Compound	Space group	System	Functional	Remark	Result	experiment
tetragonal ordered LaMg0.5Cd0.5	P4/mmm	-	DFT-HSE06	-	wavenumber of the lowest-lying optical phonon at the Brillouin zone centre (negative if imaginary) 80.52 cm-1	-
monoclinic In3Ge2Bi2	C2/m	-	DFT-PBEsol	without LO-TO splitting	ω_max(Γ) 201 cm-1	-
Ca2CdZnSe4	Amm2	-	rMGGAC	-	hole effective mass (harmonic mean over directions) 1.617 m₀	-
tetragonal Zn5InGe	P4/mmm	-	DFT-r2SCAN	-	mean atomic volume 17.5 Å^3/atom	-
LiScPb2O6	R3	-	MS0	doubtful	hole effective mass (harmonic mean over directions) 3.678 m₀	-
orthorhombic CsTe	Pbam	-	WC	-	calculated bandgap 0.94 eV	-
tetragonal Mg3SnS4	P4/mmm	-	DFT-r2SCAN	-	calculated bandgap 0.00 eV	-
rhombohedral niobium	R-3m	-	PET-MAD-S 1.6 (machine-learned potential)	-	mean atomic volume 18.2 Å^3/atom	Nb (Im-3m): volume = 17.98 Å³/atom (diffraction)
hexagonal Ta2Al	P63/mmc	-	rev-vdW-DF2	-	wavenumber of the lowest-lying optical phonon at the Brillouin zone centre (negative if imaginary) 24.11 cm-1	-
rhombohedral ordered CdSe0.4Te0.6	R3m	-	Hartree-Fock	-	mean atomic volume 35.5 Å^3/atom	-
RbSnInBr4Cl2	C2	-2.4% biaxial strain in the (001) plane, other dimensions held	DFT-HSE06	-	calculated minimum vertical band gap 3.307 eV	-
CaY2AlO	P4/mmm	-	AM05	-	formation enthalpy -1.40 eV atom⁻¹	-
hexagonal zirconium ditelluride	P63mc	using the TiTe2 cell parameters	rVV10	-	electronic density of states near the Fermi level (within about 0.2 eV) 0.392 states/eV per atom	-
tetragonal V3Cu2	I4/mmm	P = 4 GPa	DFT-HSE06	-	mean atomic volume 12.3 Å^3/atom	-
hexagonal ordered NiGa0.5Al0.5	P63/mmc	-	AM05	-	electronic density of states near the Fermi level (within about 0.2 eV) 0.448 states/eV per atom	-
rhombohedral Y2Ga2Al3As7	R3m	-	r2SCAN+D3(BJ)	-	formation enthalpy -0.65 eV atom⁻¹	-
Ir3Al5	P2/m	-	PET-MAD-S 1.6 (machine-learned potential)	without LO-TO splitting	ω_max(Γ) 437 cm-1	-
cubic aluminum monoselenide	Fm-3m	-	HSE06+D3(BJ)	-	electronic density of states near the Fermi level (within about 0.2 eV) 0.384 states/eV per atom; mean Fermi velocity ⟨v_F⟩ 9.749 10⁵ m/s; relative energy vs. the R3m polymorph 298.6 meV per atom	-
ZnTiIrGa	F-43m	-	WC	-	calculated bandgap 0.31 eV	-
tetragonal Ir2CuAl	P4mm	-	RPA@r2SCAN	-	formation enthalpy -0.21 eV atom⁻¹	-
orthorhombic BeZnTe2	Pmn21	uniaxial strain ε = +2.4% along [001]	DFT-r2SCAN	-	wavenumber of the lowest-lying optical phonon at the Brillouin zone centre (negative if imaginary) 54.57 cm-1; mean electronic dielectric constant ε_∞ 7.372; n_∞ (orientational average) 2.715	-
tetragonal Ta3Ti5	P4/mmm	-	DFT-PBEsol	doubtful: it relaxed to a cell whose proportions differ from the given one's by over 8%	calculated bandgap 0.00 eV	-
trigonal TiSnPtS6	P3m1	-	r2SCAN-L	-	hole effective mass (harmonic mean over directions) 1.516 m₀	-
rhombohedral Cu5Sn	R32	-	DFT-r2SCAN	-	mean atomic volume 13.1 Å^3/atom	-